Simulation summary

## Rh3Zn2O8 in R-3m
r²SCAN results
mass per unit volume: 6.39 g/cc
energy above the lowest-energy combination of other phases: 113 meV per atom
E_coh per atom: 4.28 eV atom⁻¹

## valentinite (Sb2O3)
r2SCANh results
formation energy from the elements: -1.4 eV atom⁻¹
expt.: formation enthalpy -709 kJ/mol, or -1.47 eV/atom (α, orthorhombic)

## CdCa3O4 in Cmmm
HSE results
theoretical minimum vertical gap between the valence and conduction bands: 4.55 eV
theoretical E_gap with SO coupling: 4.25 eV

## Lu2Si2O7 in P41212
HSE results
V/N: 12 Å³ per atom
expt.: volume 11.70 Å³/atom (293 K, diffraction)

## InZn3HgLiS6 in P1
r²SCAN results
formation energy from the elements: -0.9 eV atom⁻¹

## GeAs2Te5 in Pnma
r2SCAN+rVV10 results
V/N: 37 Å³ per atom

## Ca3ZnMnO6 in R-3c
r²SCAN results
mass per unit volume: 4.41 g/cc
energy above the lowest-energy combination of other phases: -1 meV per atom
E_coh per atom: 5.22 eV atom⁻¹

## Hf5Ba3O13 in Pmma
r²SCAN results
energy above the lowest-energy combination of other phases: 48 meV per atom

## SnSc17Se18S18 in P1
r²SCAN results
net magnetic moment μ: 0.0 μB/atom

## (21-31)-oriented IrY3O6 surface in R-3
r2SCAN+rVV10 results
WF: 4.4 eV

## SbB3O6 in P212121
r2SCAN+rVV10 results
shear elastic modulus: 18 GPa
elastic modulus (E): 41 GPa

## MoZr3Sc2N6 in Cmmm
GGA-PBEsol results
net magnetic moment μ: 0.0 μB/atom

## RuCuBa2O6 in P63/mmc
r2SCANh results
theoretical minimum vertical gap between the valence and conduction bands: 1.05 eV
mass per unit volume: 6.77 g/cc

## Zn2Ge3O8 in Cc
r²SCAN results
net magnetic moment μ: 0.0 μB/atom

## Al3IrTa2 in P63/mmc
r2SCAN, from the Fermi surface results
average plasma frequency: 3.27 eV

## Ru2NdGe2 in I4/mmm
r²SCAN results
bulk modulus B: 135 GPa

## MnNiCaO4 in Pmc21
r2SCAN+U results
mass per unit volume: 5.11 g/cc
energy above the lowest-energy combination of other phases: 22 meV per atom

## V2PdF12 in P21
r2SCAN+U+rVV10 results
sliding energy barrier: 0.94 meV/Å^2

## ThZn2Rb2Se3S2 in Cmcm
r²SCAN results
mass per unit volume: 4.74 g/cc
energy above the lowest-energy combination of other phases: 25 meV per atom
E_coh per atom: 3.86 eV atom⁻¹

## Se6S in C2
r²SCAN results
V/N: 29 Å³ per atom

## Ga2Ti3Mg2C2 in P-3m1
r²SCAN results
mass per unit volume: 4.42 g/cc
energy above the lowest-energy combination of other phases: 47 meV per atom
E_coh per atom: 4.88 eV atom⁻¹
DOS at EF: 0.41 per eV per atom

## SnBeP2 in I-42d
r2SCAN+rVV10 results
V/N: 20 Å³ per atom

## Ca2SiS4 in Pnma
HSE results
theoretical band gap Eg: 4.2 eV

## NaAgAl2(CO3)2(OH)4 in C2/m
r2SCAN+rVV10 results
shear elastic modulus: 24 GPa
elastic modulus (E): 65 GPa

## D019 Mn3Ga in P63/mmc
r²SCAN results
net magnetic moment μ: 1.0 μB/atom
expt.: saturation moment per atom 0.015 μB (Ni3Sn type (D0_19), 0 K, from saturation magnetization)

## In7ZnPd6Rh2 in P4/mmm
RPBE results
remark: +0.08 eV on another face
E_ads(H) from RPBE: -0.27 eV

## ZnPtBa in P63/mmc
r²SCAN results
shear elastic modulus: 22 GPa
elastic modulus (E): 57 GPa

## (203)-oriented Zr2ScN3 surface in Pnma
r²SCAN results
WF: 2.0 eV

## LuBa2Si2O6F3 in P4/mmm
an estimate of Ce³⁺'s light (PBEsol ΔSCF and a learned potential's force constants) results
estimated ΔE_Stokes(Ce³⁺): 0.06 eV
est. emission FWHM per band (Ce³⁺ doublet, 300 K): 100 meV

## Re2TiO6 in Pbcn
r2SCAN+U results
V/N: 10 Å³ per atom

## Dy2O3 in Ia-3
HSE results
HSE06 bulk modulus: 153 GPa
shear modulus calculated with the HSE06 hybrid functional: 69 GPa
E (HSE06): 180 GPa
expt.: bulk modulus 144 GPa (powder, sonic resonance), shear modulus 65 GPa (ceramic, 298 K, extrapolated to zero porosity), Young's modulus 168 GPa (ceramic, 298 K, extrapolated to zero porosity)

## M'-TaLuO4
r²SCAN results
shear elastic modulus: 70 GPa
elastic modulus (E): 180 GPa